Simulation summary

When CaIrSn (P4/nmm, tetragonal) (+3% (001) biaxial strain) is calculated with HSE06, the softest optical mode frequency at q = 0 (negative if unstable) is 85.85 cm-1.

We ran SevenNet-l3i5 (machine-learned potential) on ZnCuP₂O₇ (P1, triclinic) and found that its softest optical mode frequency at q = 0 (negative if unstable) is 76.79 cm-1.

Experiment gives unstrained GeO2 (P42/mnm) an electronic permittivity of 4.4 (along c). Experiment gives unstrained GeO2 (phase not stated) a refractive index of 2.016 (at 589 nm, cation coordination 6, mean if anisotropic). We ran r²SCAN on alpha-PbO2-type GeO₂ (+1.5% equibiaxial strain in (001), other strain components zero) and found that its softest optical mode frequency at q = 0 (negative if unstable) is 189.2 cm-1, its direction-averaged optical dielectric constant is 4.229 and its n∞ (orientational average) is 2.056.

We ran MACE-MPA-0 (machine-learned potential) on Sr₂Au₂ZnSi₅ (Amm2, orthorhombic) ([100] axis strained uniaxially by +1%) and found that its softest optical mode frequency at q = 0 (negative if unstable) is 61.02 cm-1.

We ran HSE06 on Ta2Hf2GeSi (P4mm) and found that its softest optical mode frequency at q = 0 (negative if unstable) is 24.22 cm-1.

We ran PBEsol on Ti₅Ge (Cmmm, orthorhombic) and found that its softest optical mode frequency at q = 0 (negative if unstable) is 146.0 cm-1.

We ran r2SCAN+D3(BJ) on InSeI (C2/m, monoclinic) and found that its softest optical mode frequency at q = 0 (negative if unstable) is 28.23 cm-1.

We ran vdW-DF3-opt1 on RbCs₂As (Fm3̄m, cubic) and found that its softest optical mode frequency at q = 0 (negative if unstable) is 52.01 cm-1.

When KLaS₂ (R3̄m, rhombohedral) ([11̄00] axis strained uniaxially by +1.5%) is calculated with PET-OMat-S (machine-learned potential), the softest optical mode frequency at q = 0 (negative if unstable) is 85.28 cm-1.

We ran PBEsol on Ni₅Pb (Cmmm, orthorhombic) and found that its softest optical mode frequency at q = 0 (negative if unstable) is 107.6 cm-1.

When Ag₂Au₂SnPbO₄ (C2, monoclinic) (-0.5% (001) biaxial strain) is calculated with r²SCAN, the softest optical mode frequency at q = 0 (negative if unstable) is 25.29 cm-1.

When CuAuZnGeSe4 (I-4) is calculated with PBEsol, the softest optical mode frequency at q = 0 (negative if unstable) is 23.76 cm-1.

When ScCu₄Ga (F4̄3m, cubic) is calculated with r²SCAN, the softest optical mode frequency at q = 0 (negative if unstable) is 87.24 cm-1.

We ran PBEsol on Y₂ScNa₃O₆ (C2/m, monoclinic) and found that its softest optical mode frequency at q = 0 (negative if unstable) is 119.2 cm-1, its direction-averaged optical dielectric constant is 3.709 and its n∞ (orientational average) is 1.926.

We ran HSE06 on NaLiTa₂S₄ (P3̄m1, trigonal) (-1% (0001) biaxial strain) and found that its softest optical mode frequency at q = 0 (negative if unstable) is 45.24 cm-1.

When Al₂PAs (P3m1, trigonal) is calculated with HISS, the softest optical mode frequency at q = 0 (negative if unstable) is 52.78 cm-1.